{"compound": "Mg4ZnS5", "space_group": "R3m", "system": "+1.5% uniaxial strain along [11-20]", "method": "hybrid DFT (HSE06)", "unit cell dimension a [Å]": 3.958, "length of lattice vector c [Å]": 48.51, "ρ [g cm⁻³]": 2.418, "⟨d_NN⟩ [Å]": 2.417, "shortest bond length from S to its first coordination sphere [Å]": 2.350, "largest S–ligand distance in the first coordination shell [Å]": 2.453}
{"compound": "Cs6TaNbPo8", "space_group": "P-43m", "method": "DFT (r2SCAN)", "unit cell dimension a [Å]": 9.387, "ρ [g cm⁻³]": 5.507, "⟨d_NN⟩ [Å]": 3.132}
{"compound": "RuTi2O6", "space_group": "P312", "system": "+1.5% biaxial strain in the (0001) plane", "method": "DFT (r2SCAN)", "unit cell dimension a [Å]": 5.002, "length of lattice vector c [Å]": 4.347, "ρ [g cm⁻³]": 5.162, "⟨d_NN⟩ [Å]": 1.978, "shortest bond length from Ru to its first coordination sphere [Å]": 1.995, "largest Ru–ligand distance in the first coordination shell [Å]": 1.995}
{"compound": "Y2HfO5", "space_group": "Cmcm", "system": "-1.2% biaxial strain in the (001) plane", "method": "DFT (r2SCAN)", "unit cell dimension a [Å]": 4.036, "b [Å]": 11.04, "length of lattice vector c [Å]": 10.90, "ρ [g cm⁻³]": 5.963, "⟨d_NN⟩ [Å]": 2.097, "shortest bond length from Hf to its first coordination sphere [Å]": 2.006}
{"compound": "MoNi3", "space_group": "Pmmn", "system": "+1.2% biaxial strain in the (010) plane", "method": "DFT (r2SCAN)", "unit cell dimension a [Å]": 4.248, "b [Å]": 4.935, "length of lattice vector c [Å]": 4.472, "ρ [g cm⁻³]": 9.636, "⟨d_NN⟩ [Å]": 2.462, "shortest bond length from Ni to its first coordination sphere [Å]": 2.455, "observed": "MoNi3 (Pmmn): a = 4.228, b = 5.064, c = 4.448 Å (diffraction, on the paper's own axes)"}
{"compound": "MnSn2", "space_group": "I4/mcm", "method": "DFT (PBEsol)", "unit cell dimension a [Å]": 6.505, "length of lattice vector c [Å]": 5.319, "ρ [g cm⁻³]": 8.627, "⟨d_NN⟩ [Å]": 2.734, "shortest bond length from Sn to its first coordination sphere [Å]": 2.771, "largest Sn–ligand distance in the first coordination shell [Å]": 3.438, "observed": "a = 6.65, c = 5.43 Å (CuAl2 type (C16))"}
{"compound": "C3H6MoN2O6", "space_group": "P21/m", "system": "at 3 GPa", "method": "r²SCAN+rVV10", "unit cell dimension a [Å]": 6.991, "b [Å]": 6.414, "length of lattice vector c [Å]": 8.043, "ρ [g cm⁻³]": 2.595, "⟨d_NN⟩ [Å]": 1.218, "shortest bond length from H to its first coordination sphere [Å]": 0.977}
{"compound": "Pd2NiSn4", "space_group": "R-3m", "method": "DFT (r2SCAN)", "unit cell dimension a [Å]": 4.210, "ρ [g cm⁻³]": 8.755, "⟨d_NN⟩ [Å]": 2.641}
{"compound": "Hg4SSe2Te", "space_group": "R3m", "system": "-0.75% biaxial strain in the (10-10) plane", "method": "DFT (r2SCAN)", "unit cell dimension a [Å]": 4.423, "length of lattice vector c [Å]": 42.87, "ρ [g cm⁻³]": 7.747, "⟨d_NN⟩ [Å]": 2.652, "largest Te–ligand distance in the first coordination shell [Å]": 2.826, "(10-10) out-of-plane strain [%]": 0.913}
{"compound": "Ge4SSe2Te", "space_group": "P2/m", "method": "DFT (r2SCAN)", "unit cell dimension a [Å]": 6.921, "b [Å]": 4.006, "length of lattice vector c [Å]": 6.939, "ρ [g cm⁻³]": 5.571, "⟨d_NN⟩ [Å]": 2.800, "β (conventional cell) [deg]": 109.6}
{"compound": "LiLu2NbO6", "space_group": "P21/c", "method": "DFT (PBEsol)", "unit cell dimension a [Å]": 5.225, "b [Å]": 5.507, "length of lattice vector c [Å]": 9.280, "ρ [g cm⁻³]": 7.944, "⟨d_NN⟩ [Å]": 2.023, "β (conventional cell) [deg]": 121.3}
{"compound": "Y4Co4InGa", "space_group": "C2", "system": "spins ferromagnetic", "method": "DFT (r2SCAN)", "unit cell dimension a [Å]": 9.492, "b [Å]": 5.426, "length of lattice vector c [Å]": 7.720, "ρ [g cm⁻³]": 6.703, "⟨d_NN⟩ [Å]": 2.563, "β (conventional cell) [deg]": 104.8}
{"compound": "C12H12Br4CuN2", "space_group": "P-1", "system": "at 4 GPa", "method": "r²SCAN+D3(BJ)", "unit cell dimension a [Å]": 6.107, "b [Å]": 7.352, "length of lattice vector c [Å]": 7.869, "ρ [g cm⁻³]": 2.949, "⟨d_NN⟩ [Å]": 1.302, "shortest bond length from Cu to its first coordination sphere [Å]": 2.377, "observed": "C12H12Br4CuN2 (P-1): a = 6.244, b = 7.459, c = 9.59 Å (single crystal, 120 K, single-crystal X-ray diffraction, on the paper's own axes)"}
{"compound": "Ag2CaSiS4", "space_group": "Pmn21", "system": "+3% biaxial strain in the (001) plane", "method": "DFT (r2SCAN)", "unit cell dimension a [Å]": 8.781, "b [Å]": 6.930, "length of lattice vector c [Å]": 6.203, "ρ [g cm⁻³]": 3.626, "⟨d_NN⟩ [Å]": 2.314, "shortest bond length from S to its first coordination sphere [Å]": 2.128}
{"compound": "Zr3Ti2Si3", "space_group": "Cmcm", "system": "+1% biaxial strain in the (100) plane", "method": "DFT (r2SCAN)", "unit cell dimension a [Å]": 3.746, "b [Å]": 11.41, "length of lattice vector c [Å]": 13.52, "ρ [g cm⁻³]": 5.216, "⟨d_NN⟩ [Å]": 2.608, "shortest bond length from Zr to its first coordination sphere [Å]": 2.790}
{"compound": "CoPd7Pt", "space_group": "Imm2", "system": "no spin", "method": "DFT (PBEsol)", "unit cell dimension a [Å]": 3.833, "b [Å]": 8.143, "length of lattice vector c [Å]": 8.140, "ρ [g cm⁻³]": 13.06, "⟨d_NN⟩ [Å]": 2.664}